DFT results

1. antifluorite K2O (Fm-3m): PBE+D3 average volume per atom 21.5 Å^3/atom; vs experiment: volume = 22.22 Å³/atom (diffraction)
2. ClK: r2SCAN+D3 computed minimum direct band gap 5.92 eV; vs experiment: band gap = 8.4 eV (direct)
3. Na2In2SiS6 (Cc), on the r2SCAN structure: an optimally tuned hybrid with spin-orbit coupling computed VBM–CBM gap 4.37 eV; vs experiment: band gap = 3.27 eV (monoclinic)
4. tetragonal AgInSe2: SCAN unit-cell parameter a 6.126 angstrom, c-axis length 11.851 angstrom; vs experiment: a = 6.091, c = 11.712 Å (chalcopyrite)
5. AsSe3Tl3 (R3m): r2SCAN stiffness matrix element C66 4.8 GPa
6. YAB (Al3B4O12Y) (R32): rev-vdW-DF2, Reuss's bound, as under hydrostatic pressure bulk modulus K 184 GPa
7. ZrSiO4 (I41/amd), on the r2SCAN structure: RPA bulk modulus K 228 GPa; vs experiment: bulk modulus = 229.3 GPa (single crystal, 295 K, Voigt-Reuss-Hill average of measured adiabatic elastic constants)
8. BaF4Mn (Cmc21): revTPSS bulk modulus K 53 GPa
9. AlB2-type VB2 (P6/mmm): BEEF-vdW stiffness matrix element C33 484 GPa, stiffness matrix element C44 229 GPa, stiffness matrix element C66 283 GPa
10. BiO12P3Pb3 (Cc): revTPSS formation energy -1.91 eV per atom
11. rhombohedral Bi2Se3: PBE unit-cell parameter a 4.190 angstrom, c-axis length 31.489 angstrom; vs experiment: a = 4.136, c = 28.615 Å (rhombohedral tetradymite-type, hexagonal setting)
12. MnO4V2 (Fd-3m): r2SCAN+D4 μ_spin(Mn) 3.86 μB, μ_spin(V) 1.51 μB; vs experiment: ordered moment = 4.2 μB (for Mn, roughly, at 5 K, by neutron diffraction, on a powder), ordered moment = 1.3 μB (for V, roughly, at 5 K, by neutron diffraction, on a powder)
13. α-Dy2S3: revTPSS formation energy -2.19 eV per atom
14. corundum-type O3Rh2: HSE06 formation energy -0.88 eV per atom; vs experiment: O3Rh2 (phase not stated): formation enthalpy = -382.39 kJ/mol (298 K)
15. inverse spinel Fe2MgO4 (Imma): r2SCANh net spin moment 0.00 μB per atom; vs experiment: Fe2MgO4 (spinel, Fd-3m): saturation moment per atom = 0.157 μB (0 K)
16. C1b MnNiSb: BEEF-vdW unit-cell parameter a 5.964 angstrom; vs experiment: a = 5.93 Å (half-Heusler)
17. KInS2 (C2/c): r2SCAN+D4 average volume per atom 28.0 Å^3/atom; vs experiment: volume = 27.91 Å³/atom (diffraction)
18. CeP2S7Tl2 (P21/c): r2SCAN+D3 (remark: D3 may have made this false) formation energy -0.91 eV per atom
19. defect chalcopyrite CdGa2S4 (I-4), on the r2SCAN structure: G0W0@r2SCAN, plus r2SCAN's shift by spin-orbit coupling computed minimum direct band gap 3.69 eV; vs experiment: smallest direct gap = 3.44 eV (optical absorption)
20. AgCs2F4 (Cmce): PBE average volume per atom 22.7 Å^3/atom; vs experiment: AgCs2F4 (I4/mmm): volume = 21.27 Å³/atom (diffraction)
21. CsLiO4S (Pnma): MS2 formation energy -1.95 eV per atom
22. orthorhombic PdSe2 (Pbca), on the r2SCAN structure: PBE0 computed VBM–CBM gap 1.65 eV; vs experiment: band gap = 0.4 eV (powder, resistivity)
23. Cu2CdSiS4 (Pmn21), on the r2SCAN structure: r2SCANh computed minimum direct band gap 2.16 eV; vs experiment: band gap = 2.45 eV (orthorhombic)
24. B1 AgCl: HSEsol static relative permittivity 11.7; vs experiment: static permittivity = 11.2 (298 K, at 1 MHz)